When B1 ClLi (at 5 GPa) is calculated with DFT-PBEsol, the VRH shear modulus G is 34.29 GPa, the VRH Young's modulus is 85.45 GPa, the elastic stiffness coefficient c$_{11}$ is 108.9 GPa, the elastic stiffness coefficient c$_{12}$ is 29.73 GPa and the elastic stiffness coefficient c$_{44}$ is 31.16 GPa. In the lab, ClLi (B1, Fm-3m) at ambient pressure shows a C44 of 24.95 GPa (single crystal, 298 K, adiabatic). In the lab, ClLi (Fm-3m) at ambient pressure shows a C12 of 23.1 GPa (single crystal, 300 K). In the lab, ClLi (NaCl structure, Fm-3m) at ambient pressure shows a Young's modulus of 47.97 GPa (polycrystal, 298 K, Voigt-Reuss-Hill average of single-crystal constants, from single-crystal elastic constants). In the lab, ClLi (rock salt, Fm-3m) at ambient pressure shows a shear modulus of 19.26 GPa (295 K, Hill average of single-crystal constants, ultrasonic pulse). In the lab, ClLi (rock-salt, Fm-3m) at ambient pressure shows a C11 of 49.4 GPa (single crystal, 298 K).
When C$_2$SiTi (No. 115) is calculated with DFT-PBEsol, the VRH shear modulus G is 72.45 GPa, the VRH Young's modulus is 193.2 GPa, the elastic stiffness coefficient c$_{11}$ is 367.1 GPa, the elastic stiffness coefficient c$_{12}$ is 59.94 GPa and the elastic stiffness coefficient c$_{13}$ is 144.1 GPa.
When AlB2-type B$_2$Hf (No. 191) (at 5 GPa) is calculated with PET-OMAD-S (machine-learned potential), the VRH shear modulus G is 217.2 GPa, the VRH Young's modulus is 500.9 GPa, the elastic stiffness coefficient c$_{11}$ is 562.3 GPa, the elastic stiffness coefficient c$_{12}$ is 52.27 GPa, the elastic stiffness coefficient c$_{13}$ is 140.5 GPa and the elastic stiffness coefficient c$_{33}$ is 382.5 GPa. Experiment gives B2Hf (P6/mmm) at ambient pressure a shear modulus of 223 GPa (ceramic) and a Young's modulus of 500 GPa (polycrystal).
When GaN$_2$Sc (No. 156) is calculated with PET-OMAD-S (machine-learned potential), the VRH shear modulus G is 59.69 GPa, the VRH Young's modulus is 158.7 GPa, the elastic stiffness coefficient c$_{11}$ is 252.9 GPa, the elastic stiffness coefficient c$_{12}$ is 114.3 GPa, the elastic stiffness coefficient c$_{13}$ is 115.3 GPa and the elastic stiffness coefficient c$_{33}$ is 205.6 GPa.
When CsCl-type CaTl (No. 221) is calculated with PET-OMAD-S (machine-learned potential), the VRH shear modulus G is 15.76 GPa, the VRH Young's modulus is 41.05 GPa, the elastic stiffness coefficient c$_{11}$ is 42.74 GPa, the elastic stiffness coefficient c$_{12}$ is 30.59 GPa, the elastic stiffness coefficient c$_{44}$ is 29.17 GPa and the Hill-averaged Poisson ratio is 0.302.
We ran PET-OMAD-S (machine-learned potential) on reidite (O$_4$SiZr) (No. 88) and found that its VRH shear modulus G is 106.8 GPa, its VRH Young's modulus is 278.2 GPa, its elastic stiffness coefficient c$_{11}$ is 427.6 GPa, its elastic stiffness coefficient c$_{12}$ is 187.0 GPa, its elastic stiffness coefficient c$_{13}$ is 147.9 GPa and its elastic stiffness coefficient c$_{33}$ is 326.2 GPa. Experiment gives O4SiZr (zircon, I41/amd) a shear modulus of 109 GPa (single crystal, 298 K, isotropic average, nonmetamict) and a Young's modulus of 206 GPa.
When B$_6$MoNb$_2$ (No. 166) is calculated with PET-OMAD-S (machine-learned potential), the VRH shear modulus G is 174.8 GPa, the VRH Young's modulus is 427.4 GPa, the maximum phonon frequency at Γ (simulation cell) is 815.7 cm⁻¹, the enthalpy of mixing ΔH$_{mix}$ from the P6/mmm end members NbB$_2$ and MoB$_2$ is 5.550 meV atom⁻¹, the Hill-averaged Poisson ratio is 0.222 and the polycrystalline longitudinal elastic wave velocity v$_l$ is 8.271 km s⁻¹.
When rock salt FRb is calculated with DFT-PBEsol, the VRH shear modulus G is 14.44 GPa, the VRH Young's modulus is 37.15 GPa, the elastic stiffness coefficient c$_{11}$ is 59.68 GPa, the elastic stiffness coefficient c$_{12}$ is 13.59 GPa, the elastic stiffness coefficient c$_{44}$ is 10.47 GPa and the maximum phonon frequency at Γ (simulation cell) is 169.6 cm⁻¹. Experiment gives it a shear modulus of 13 GPa (rocksalt), a Young's modulus of 33.35 GPa (NaCl structure, polycrystal, 298 K, Voigt-Reuss-Hill average of single-crystal constants, from single-crystal elastic constants), a C11 of 55.2 GPa (NaCl type, single crystal, 298 K), a C12 of 12.5 GPa (rock salt, single crystal) and a C44 of 9.3 GPa (295 K).
When galena (PbS) is calculated with DFT-PBE, the VRH shear modulus G is 30.36 GPa, the VRH Young's modulus is 76.50 GPa, the elastic stiffness coefficient c$_{11}$ is 125.9 GPa, the elastic stiffness coefficient c$_{12}$ is 16.72 GPa, the elastic stiffness coefficient c$_{44}$ is 20.05 GPa and the Hill-averaged Poisson ratio is 0.260. As measured, it has a shear modulus of 31.9 GPa (galena, 298 K, Voigt-Reuss-Hill average), a Young's modulus of 70.2 GPa (rock salt, ultrasonic sound velocity), a C11 of 126.1 GPa (rock salt, 300 K), a C12 of 29.8 GPa (cubic), a C44 of 25 GPa (single crystal) and a Poisson's ratio of 0.267 (isotropic-solid value).
When AlGaN$_2$ (No. 166) is calculated with DFT-PBEsol, the VRH shear modulus G is 179.9 GPa, the VRH Young's modulus is 435.0 GPa, the elastic stiffness coefficient c$_{11}$ is 547.3 GPa, the elastic stiffness coefficient c$_{12}$ is 121.9 GPa and the elastic stiffness coefficient c$_{13}$ is 77.51 GPa.
When Al$_3$As$_4$In (No. 215) is calculated with PET-OMAD-S (machine-learned potential), the VRH shear modulus G is 31.84 GPa, the VRH Young's modulus is 81.77 GPa, the elastic stiffness coefficient c$_{11}$ is 90.80 GPa, the elastic stiffness coefficient c$_{12}$ is 49.36 GPa, the elastic stiffness coefficient c$_{44}$ is 42.46 GPa and the Hill-averaged Poisson ratio is 0.284.
When AlBN$_2$ (No. 156) (under biaxial strain of +1.2% in the (10-10) plane) is calculated with DFT-PBEsol, the VRH shear modulus G is 137.5 GPa, the VRH Young's modulus is 345.3 GPa, the E$_{strain}$ is 3.974 meV atom⁻¹, the mean in-plane stress σ$_∥$ (positive = tensile) is 6.478 GPa and the Hill-averaged Poisson ratio is 0.256.
We ran DFT-PBEsol on CuTaW$_2$ (No. 216) and found that its VRH shear modulus G is 58.93 GPa, its VRH Young's modulus is 163.9 GPa, its elastic stiffness coefficient c$_{11}$ is 279.6 GPa, its elastic stiffness coefficient c$_{12}$ is 233.6 GPa, its elastic stiffness coefficient c$_{44}$ is 108.3 GPa and its Hill-averaged Poisson ratio is 0.390.
We ran DFT-PBEsol on AlBGa$_2$N$_4$ (No. 111) (under biaxial strain of +2.25% in the (001) plane) and found that its VRH shear modulus G is 135.7 GPa, its VRH Young's modulus is 333.8 GPa, its elastic stiffness coefficient c$_{11}$ is 354.6 GPa, its elastic stiffness coefficient c$_{12}$ is 119.6 GPa and its elastic stiffness coefficient c$_{13}$ is 156.4 GPa.
We ran PET-OMAD-S (machine-learned potential) on AlGeTi$_3$ (No. 221) and found that its VRH shear modulus G is 33.83 GPa, its VRH Young's modulus is 90.45 GPa, its elastic stiffness coefficient c$_{11}$ is 251.4 GPa, its elastic stiffness coefficient c$_{12}$ is 12.76 GPa, its elastic stiffness coefficient c$_{44}$ is 9.12 GPa and its Hill-averaged Poisson ratio is 0.337.
We ran DFT-PBEsol on AlSb (No. 216) and found that its VRH shear modulus G is 28.80 GPa, its VRH Young's modulus is 73.35 GPa, its elastic stiffness coefficient c$_{11}$ is 80.57 GPa, its elastic stiffness coefficient c$_{12}$ is 40.61 GPa, its elastic stiffness coefficient c$_{44}$ is 36.80 GPa and its maximum phonon frequency at Γ (simulation cell) is 336.1 cm⁻¹. When it is measured, the shear modulus is 31.9 GPa, the Young's modulus is 83 GPa (polycrystal, 298 K), the C11 is 88 GPa, the C12 is 44.3 GPa (300 K) and the C44 is 40.76 GPa.
We ran DFT-PBEsol on GaBAs2 (R3m) (+2.4% biaxial strain in the (0001) plane) and found that its VRH shear modulus G is 59.66 GPa, its VRH Young's modulus is 142.8 GPa, its elastic stiffness coefficient c$_{11}$ is 147.6 GPa, its elastic stiffness coefficient c$_{12}$ is 34.62 GPa and its elastic stiffness coefficient c$_{13}$ is 35.87 GPa.
We ran MACE-MPA-0 (machine-learned potential) on C$_2$HfVW (No. 160) and found that its VRH shear modulus G is 98.02 GPa, its VRH Young's modulus is 261.2 GPa, its elastic stiffness coefficient c$_{11}$ is 418.1 GPa, its elastic stiffness coefficient c$_{12}$ is 166.8 GPa, its elastic stiffness coefficient c$_{13}$ is 190.0 GPa and its elastic stiffness coefficient c$_{33}$ is 412.1 GPa.
We ran PET-MAD-S 1.6 (machine-learned potential) on Ti2VC3 (I4/mmm) and found that its VRH shear modulus G is 171.6 GPa, its VRH Young's modulus is 415.3 GPa, its elastic stiffness coefficient c$_{11}$ is 456.7 GPa, its elastic stiffness coefficient c$_{12}$ is 156.3 GPa, its elastic stiffness coefficient c$_{13}$ is 99.11 GPa and its elastic stiffness coefficient c$_{33}$ is 528.0 GPa.
When TiTaNbAl5 (P4/mmm) is calculated with PET-OMAD-S (machine-learned potential), the VRH shear modulus G is 70.17 GPa, the VRH Young's modulus is 176.2 GPa, the elastic stiffness coefficient c$_{11}$ is 175.7 GPa, the elastic stiffness coefficient c$_{12}$ is 114.1 GPa, the elastic stiffness coefficient c$_{13}$ is 73.68 GPa and the elastic stiffness coefficient c$_{33}$ is 205.9 GPa.
When carobbiite (FK) (at 5 GPa) is calculated with PET-OMAD-S (machine-learned potential), the VRH shear modulus G is 22.17 GPa, the VRH Young's modulus is 58.84 GPa, the elastic stiffness coefficient c$_{11}$ is 123.6 GPa, the elastic stiffness coefficient c$_{12}$ is 23.41 GPa, the elastic stiffness coefficient c$_{44}$ is 11.92 GPa and the Hill-averaged Poisson ratio is 0.327. In the lab, FK (Fm-3m) at ambient pressure shows a shear modulus of 16 GPa, a Young's modulus of 41 GPa, a C11 of 64.85 GPa (single crystal, 298 K), a C44 of 12.52 GPa (single crystal, 300 K) and a Poisson's ratio of 0.28. In the lab, FK (cubic, Fm-3m) at ambient pressure shows a C12 of 15.2 GPa (single crystal, 295 K).
We ran PET-OMAD-S (machine-learned potential) on NaS$_2$Sc (No. 166) and found that its VRH shear modulus G is 35.07 GPa, its VRH Young's modulus is 86.27 GPa, its maximum phonon frequency at Γ (simulation cell) is 338.1 cm⁻¹, its Hill-averaged Poisson ratio is 0.230, its polycrystalline longitudinal elastic wave velocity v$_l$ is 5.989 km s⁻¹ and its polycrystalline transverse sound velocity is 3.546 km s⁻¹.
We ran DFT-PBEsol on AgCl (P63mc) and found that its VRH shear modulus G is 2.31 GPa, its VRH Young's modulus is 6.79 GPa, its elastic stiffness coefficient c$_{11}$ is 45.13 GPa, its elastic stiffness coefficient c$_{12}$ is 40.67 GPa and its elastic stiffness coefficient c$_{13}$ is 36.13 GPa. In the lab, AgCl (Fm-3m) shows a Young's modulus of 20 GPa. In the lab, AgCl (rocksalt, Fm-3m) shows a shear modulus of 8.1 GPa.
We ran DFT-PBEsol on wurtzite InN (at 5 GPa) and found that its VRH shear modulus G is 51.86 GPa, its VRH Young's modulus is 140.3 GPa, its elastic stiffness coefficient c$_{11}$ is 235.0 GPa, its elastic stiffness coefficient c$_{12}$ is 132.6 GPa, its elastic stiffness coefficient c$_{13}$ is 112.9 GPa and its elastic stiffness coefficient c$_{33}$ is 241.1 GPa. As measured, InN (P63mc) has a C11 of 225 GPa (film, grazing-incidence inelastic x-ray scattering), a C13 of 108 GPa (film, grazing-incidence inelastic x-ray scattering) and a C33 of 265 GPa (film, grazing-incidence inelastic x-ray scattering). As measured, InN (wurtzite, P63mc) at ambient pressure has a C12 of 104 GPa (300 K).
When AsNaZn (No. 129) is calculated with PET-OMAD-S (machine-learned potential), the VRH shear modulus G is 22.62 GPa, the VRH Young's modulus is 57.05 GPa, the elastic stiffness coefficient c$_{11}$ is 89.65 GPa, the elastic stiffness coefficient c$_{12}$ is 17.94 GPa, the elastic stiffness coefficient c$_{13}$ is 20.43 GPa and the elastic stiffness coefficient c$_{33}$ is 64.78 GPa.
When K2NaScF6 (Fm-3m) (on the lattice of K2NaAlF6) is calculated with DFT-PBEsol, the VRH shear modulus G is 36.48 GPa, the VRH Young's modulus is 95.45 GPa, the elastic stiffness coefficient c$_{11}$ is 173.1 GPa, the elastic stiffness coefficient c$_{12}$ is 38.00 GPa and the elastic stiffness coefficient c$_{44}$ is 23.52 GPa.
We ran DFT-PBEsol on GeMgN$_2$ (No. 160) (under biaxial strain of +1.5% in the (0001) plane) and found that its VRH shear modulus G is 67.93 GPa, its VRH Young's modulus is 172.4 GPa, its elastic stiffness coefficient c$_{11}$ is 233.5 GPa, its elastic stiffness coefficient c$_{12}$ is 80.27 GPa, its elastic stiffness coefficient c$_{13}$ is 53.35 GPa and its elastic stiffness coefficient c$_{33}$ is 280.9 GPa.
We ran PET-OMAD-S (machine-learned potential) on Cu$_3$Ir (No. 221) and found that its VRH shear modulus G is 64.68 GPa, its VRH Young's modulus is 174.8 GPa, its maximum phonon frequency at Γ (simulation cell) is 239.0 cm⁻¹, its ΔE$_{mix}$ vs. Fm-3m Ir and Fm-3m Cu is 125.2 meV atom⁻¹, its Hill-averaged Poisson ratio is 0.351 and its polycrystalline longitudinal elastic wave velocity v$_l$ is 4.625 km s⁻¹.
When GeSi (No. 187) is calculated with DFT-PBEsol, the VRH shear modulus G is 56.08 GPa, the VRH Young's modulus is 136.9 GPa, the elastic stiffness coefficient c$_{11}$ is 167.3 GPa, the elastic stiffness coefficient c$_{12}$ is 45.87 GPa and the elastic stiffness coefficient c$_{13}$ is 29.84 GPa.
We ran DFT-PBEsol on cristobalite-like BO$_4$P and found that its VRH shear modulus G is 59.35 GPa, its VRH Young's modulus is 131.7 GPa, its elastic stiffness coefficient c$_{11}$ is 144.5 GPa, its elastic stiffness coefficient c$_{12}$ is -38.76 GPa and its elastic stiffness coefficient c$_{13}$ is 42.93 GPa.
When Ag$_2$InTi (No. 225) is calculated with PET-OMAD-S (machine-learned potential), the VRH shear modulus G is 23.41 GPa, the VRH Young's modulus is 65.52 GPa, the elastic stiffness coefficient c$_{11}$ is 111.7 GPa, the elastic stiffness coefficient c$_{12}$ is 107.1 GPa, the elastic stiffness coefficient c$_{44}$ is 67.36 GPa and the Hill-averaged Poisson ratio is 0.400.
We ran PET-MAD-S 1.6 (machine-learned potential) on Ag$_2$AuSn (No. 164) and found that its VRH shear modulus G is 18.77 GPa, its VRH Young's modulus is 52.52 GPa, its elastic stiffness coefficient c$_{11}$ is 105.2 GPa, its elastic stiffness coefficient c$_{12}$ is 73.28 GPa, its elastic stiffness coefficient c$_{13}$ is 73.30 GPa and its elastic stiffness coefficient c$_{33}$ is 135.9 GPa.